LiBr, (001) film, about 14 Å thick by PBE -> calculated minimum vertical band gap 5.067 eV
Ga2TeSe [R3m, no. 160] by r²SCAN+D3(BJ) -> calculated minimum vertical band gap 0.660 eV; vs observed: GaTe0.5Se0.5 (alloy, monoclinic, C2/m): band gap 1.8 eV (nanostructure, photoluminescence)